Calculated properties

| Formula | Space group | System | Theory | Computed band gap [eV] | expt. |
|---|---|---|---|---|---|
| alpha-germanium monoselenide | Pnma | 2D sheet, 2L | HSE06@PBE | 1.52 | GeSe (Pnma): band gap 1.26 eV (nanostructure, 4 layers, diffuse reflectance) |
| ordered Na₂Si₀.₅Ge₀.₅O₃ | Cm | - | GW (G0W0@PBE) | 6.13 | - |
| CoPtPd4Ni2 | R3m | - | DFT-PBEsol | 0.00 | - |
| cubic aluminum trifluoride | - | - | DFT-r2SCAN | 8.67 | AlF3 (R-3c): band gap 11.0 eV (approximate value) |
| CdHgZnTe₃ | Imm2 | - | HSE06@PBE | 0.85 | - |
| TlIn₂P₃ | P3m1 | (112̄0) slab, 6.3 Å slab | DFT-PBEsol | 0.59 | - |
| Sn4GeS3Te2 | R3m | (010) surface, 6.2 Å film | DFT-r2SCAN | 0.50 | - |
| beta-germanium(IV) nitride | - | (0001) slab, 6.2 Å slab | HSE06@PBE | 2.30 | - |